## K1 O3 Ta1 in Pm-3m, No. 221, +2.4% biaxial strain in the (111) plane
MACE-MPA-0 (machine-learned potential) results
atomic volume: 13.5 Å³/atom
expt.: unstrained K1 O3 Ta1 (Pm-3m): volume 12.69 Å³/atom (298 K, diffraction)

## Mo1 Se6 Te2 W3 in P3m1, No. 156, +1.5% biaxial strain in the (0001) plane
MACE-MPA-0+D3(BJ) (machine-learned potential) results
atomic volume: 22.0 Å³/atom